At the r2SCAN level, HfZrC (R3m) shows a cell volume per atom of 16.8 Å^3/atom.
At the SevenNet-0 (machine-learned potential) level, ordered Sc₀.₅Al₀.₅N (P4/nmm) shows a cell volume per atom of 10.1 Å^3/atom.
At the r2SCAN level, BaGaGeH (P3m1) shows a cell volume per atom of 21.4 Å^3/atom.
At the WC level, A15 Nb₃Sb (at 9 GPa) shows a cell volume per atom of 17.2 Å^3/atom. As measured, Nb3Sb (Pm-3n) at ambient pressure has a volume of 18.24 Å³/atom (diffraction).
According to PET-OMat-S (machine-learned potential), AlBP₂ (P-4m2) has a cell volume per atom of 16.0 Å^3/atom.
At the PET-OMat-S (machine-learned potential) level, C (carbon) (Fd-3m) (at 4 GPa) shows a cell volume per atom of 5.7 Å^3/atom. In the lab, C (Fd-3m) at ambient pressure shows a volume of 5.67 Å³/atom (303 K, diffraction).
According to PBEsol, YLuNi₂Sb₂ (P-4m2) has a cell volume per atom of 20.1 Å^3/atom.
At the optB88-vdW level, RuMo (P-3m1) shows a cell volume per atom of 15.1 Å^3/atom.
At the PBEsol level, Zr₂HfCN₂ (I4/mmm) shows a cell volume per atom of 12.0 Å^3/atom.
At the PET-MAD-S 1.6 (machine-learned potential) level, HgF₂ (mercuric fluoride) (Fm-3m) shows a cell volume per atom of 14.2 Å^3/atom. Experimentally, HgF2 (Fm-3m) has a volume of 14.17 Å³/atom (diffraction).
According to MACE-MPA-0+D3(BJ) (machine-learned potential), GaBP₂ (P3m1) (+2% biaxial strain in the (0001) plane) has a cell volume per atom of 15.6 Å^3/atom.
At the r2SCAN level, L10 PdCd shows a cell volume per atom of 17.0 Å^3/atom. In experiments on it, the volume is 16.64 Å³/atom (diffraction).